When Ti2CuAl in #65 (at 6 GPa) is calculated with r2SCAN meta-GGA, the electronic density of states near the Fermi level (within about 0.2 eV) is 0.896 states/eV per atom and the ⟨vF⟩ is 3.275 10⁵ m/s. When ZrSSe in #186 (in the MoSSe lattice) is calculated with r2SCAN meta-GGA, the electronic density of states near the Fermi level (within about 0.2 eV) is 0.550 states/eV per atom. Experimentally, YFeO3 (Pnma) has a volume of 11.19 Å³/atom (diffraction). When h-YFeO3 in #194 (spin polarisation off) is calculated with r2SCAN meta-GGA, the mean atomic volume is 11.8 Å³/atom. Experiment gives BiFeO3 (R3c) at ambient pressure a volume of 12.46 Å³/atom (298 K, diffraction). When rhombohedral BiFeO3 in #161 (at 8 GPa) is calculated with r2SCAN meta-GGA, the mean atomic volume is 11.7 Å³/atom. We ran r2SCAN meta-GGA on K2Zn6O7 in #136 (-1.5% biaxial strain parallel to (100)) and found that its lattice parameter c is 3.276 Å, its ρ is 5.001 g/cm³, its average distance from each atom to its closest neighbor is 2.034 Å, its shortest bond length from O to its first coordination sphere is 1.859 Å, its d_max from O to its first coordination shell is 2.070 Å and its perpendicular strain ε⊥ along the (100) normal is 1.900 %. We ran DFT (PBE) on ZnSe in F-43m (on the lattice of ZnS) and found that its average distance from each atom to its closest neighbor is 2.359 Å and its Se-site bond length averaged over the 4 nearest neighbours is 2.359 Å. We ran DFT (PBE) on AgCu2In in #6 and found that its E_form is 0.04 eV/atom. When Sc2Ta2GaAs in #22 (+1.6% equibiaxial strain in (010), other strain components zero) is calculated with DFT (PBE), the average distance from each atom to its closest neighbor is 2.763 Å, the shortest bond length from As to its first coordination sphere is 2.683 Å and the d_max from As to its first coordination shell is 2.830 Å. When VSSe in #156 (in the NbSSe lattice) is calculated with DFT-LDA, the net spin moment is 0.22 Bohr magnetons per atom. When Lu2CoNi2B6 in #65 is calculated with DFT (PBE), the E_form is -0.59 eV/atom. When Y2Al3BN6 in #156 (in the Sc2Al3BN6 lattice) is calculated with HSE06 hybrid DFT, the calculated band gap is 2.67 eV. We ran r2SCAN meta-GGA on Ag2Cu3InSn2 in Pm (+1% biaxial strain in the (100) plane) and found that its electronic density of states near the Fermi level (within about 0.2 eV) is 0.322 states/eV per atom, its strain energy per atom is 1.092 meV/atom and its average in-plane stress (tensile positive) is 1.023 GPa. We ran DFT (PBE) on a two-dimensional crystal of BiAsSe2Te and found that its calculated band gap is 0.89 eV. We ran DFT-LDA on Ni3Cu3Sn2 in #160 and found that its electronic density of states near the Fermi level (within about 0.2 eV) is 0.451 states/eV per atom. We ran RPBE on CdSnO3 in #155 and found that its electron effective mass m* is 0.16 m_0. We ran PET-OMat-S (machine-learned potential) on a two-dimensional crystal of CoCl2 (+3.6% in-plane biaxial strain) and found that its min. optical phonon freq. at Γ (imag. as negative) is 141.3 cm⁻¹. We ran PET-OMat-S (machine-learned potential) on MoCSi in I4mm (-0.8% biaxial strain in the (001) plane) and found that its min. optical phonon freq. at Γ (imag. as negative) is 199.7 cm⁻¹. We ran DFT (PBE) on ordered Si0.5Ge0.5 in #156 (in the SiSn lattice) (remark: doubtful) and found that its electronic density of states near the Fermi level (within about 0.2 eV) is 0.049 states/eV per atom. We ran DFT (PBE) on Al3PAs2 in #44 (ε_[100] = +2%, uniaxial) and found that its static k value is 11.3. We ran DFT (PBEsol) on IrPtSi4 in R-3m (at 2 GPa) and found that its calculated band gap is 0.00 eV. In experiments on unstrained MnGeN2 (phase not stated), the ordered moment is 4.8 μB (for Mn, 4.2 K). We ran HSEsol on MnGeN2 in #156 (+2% biaxial strain parallel to (0001)) (remark: not the ground state) and found that its max. atomic spin moment ms is 4.305 μ_B. We ran MACE-MPA-0 (machine-learned potential) on ordered In0.75Ga0.25As in #160 (+1.6% equibiaxial strain in (0001), other strain components zero) and found that its min. optical phonon freq. at Γ (imag. as negative) is 37.14 cm⁻¹. We ran r²SCAN+D3(BJ) on Ga4AlNAs4 in #119 and found that its mean atomic volume is 19.8 Å³/atom. We ran LDA+U on AgSbTi2O6 in #146 (-1.5% biaxial strain parallel to (0001)) (remark: doubtful: it relaxed to a cell whose proportions differ from the given one's by over 8%) and found that its strain energy per atom is 3.664 meV/atom and its average in-plane stress (tensile positive) is -3.162 GPa. When epsilon-TiH2 is calculated with DFT-LDA, the electronic density of states near the Fermi level (within about 0.2 eV) is 0.431 states/eV per atom. When C15 ZrMo2 in #227 is calculated with r2SCAN meta-GGA, the min. optical phonon freq. at Γ (imag. as negative) is 171.3 cm⁻¹. We ran PET-OMat-S (machine-learned potential) on NbMoSi4 in #65 and found that its K0 is 185 GPa. When HfPtS4 in #12 is calculated with r²SCAN+rVV10, the calculated band gap is 0.60 eV. We ran DFT (PBE) on MgCdPb2O4 in #6 and found that its calculated band gap is 2.02 eV. We ran rev-vdW-DF2 on SiSbBr in P3m1 and found that its ρ is 4.766 g/cm³, its average distance from each atom to its closest neighbor is 2.753 Å, its unit cell dimension a is 3.989 Å, its lattice parameter c is 5.807 Å and its Br-site bond length averaged over the 3 nearest neighbours is 3.037 Å. We ran DFT (PBE) on Cu2FeSnS4 in #121 (ε_[110] = +3%, uniaxial) and found that its net spin moment is 0.49 Bohr magnetons per atom. When ordered Ga0.4In0.6P in #44 is calculated with DFT (PBEsol), the ρ is 4.583 g/cm³, the average distance from each atom to its closest neighbor is 2.415 Å, the unit cell dimension a is 4.022 Å, the lattice parameter b is 20.12 Å, the lattice parameter c is 5.718 Å and the In-site bond length averaged over the 4 nearest neighbours is 2.533 Å.